DFT (PBEsol) run on Rb2(NO3)Cl [R3m, No. 160] finished: volume per atom = 23.9 Å^3/atom
r2SCAN meta-GGA run on MgGeAs [Cmcm] finished: minimum principal-axis plasma energy ħω_p,min = 1.56 eV, α_sol (flat surface) = 53 %, localized surface plasmon resonance quality factor −ε_1/ε_2 at 555 nm = 0.00, reflectance R at λ = 555 nm = 29 %, visible light transmittance of a film 10 nm thick = 50 %, reflectance difference between polarizations at 555 nm = 22 points
r2SCAN+rVV10 run on fcc Sc, spin-unpolarized finished: ρ = 3.00 g cm⁻³, cohesive energy of the solid = 4.12 eV per atom, total DOS at the Fermi energy = 1.998 per eV per atom; vs experiment: Sc (P63/mmc): density 3 g/cm³ (298 K), cohesive energy 377.8 kJ/mol (heat of sublimation)
r2SCAN meta-GGA run on SrY2Si3O10 [P4/mmm] finished: volume per atom = 10.5 Å^3/atom; vs experiment: SrY2Si3O10 (P-1): volume 12.83 Å³/atom (diffraction)
r2SCAN meta-GGA run on BeWO4 [I4_1/amd, No. 141] finished: ρ = 7.91 g cm⁻³, energy above the convex hull of competing phases = 97 meV atom⁻¹, cohesive energy of the solid = 6.29 eV per atom
HSE06 hybrid DFT run on Hg2SO4 [C2, No. 5] finished: computed direct band gap = 3.78 eV
an optimally tuned hybrid (PBE-based) run on ZrP2S6 [P4_2/m, No. 84] finished: optimally tuned short-range exact-exchange fraction = 29.2 %, Wannier spread Ω of the orbital used for tuning = 2.24 Å²
optB86b-vdW run on ThNI [P4/nmm, No. 129] finished: net magnetic moment μ = 0.00 μ_B/atom
r2SCAN+rVV10 run on CsTlTe [R3m] finished: net magnetic moment μ = 0.00 μ_B/atom
r2SCAN+rVV10, for the best-conducting or the mean polarisation run on InSb3Te2 [P-3m1, No. 164] (remark: above a zero of ε1 at 0.20 eV that is too damped to count) finished: E_pl of the lowest plasmon mode (best-conducting or average polarization) = 15.80 eV
r2SCAN+rVV10 run on KCl3 [Pbca, No. 61] finished: volume per atom = 27.8 Å^3/atom
r2SCAN+rVV10 run on ZrNI [Cc, No. 9] finished: frequency of the lowest-lying optical mode = -19 cm⁻¹, highest phonon frequency at Γ with the non-analytical term correction = 730 cm⁻¹
an optimally tuned hybrid (PBE-based, with a spin-orbit correction) run on LiCdAsS3 [Cc, No. 9] finished: min. direct gap minus E_g (optimally tuned hybrid DFT) = 0.07 eV
HSE06 hybrid DFT run on LiBeSi2P [P3m1, No. 156] finished: computed direct band gap = 2.43 eV
HSE06 hybrid DFT run on NaZnP [P2_13, No. 198] finished: computed band-gap energy = 2.03 eV
HSE06 hybrid DFT run on Rb2(N3)I [I4/mmm, No. 139] finished: computed band-gap energy = 5.64 eV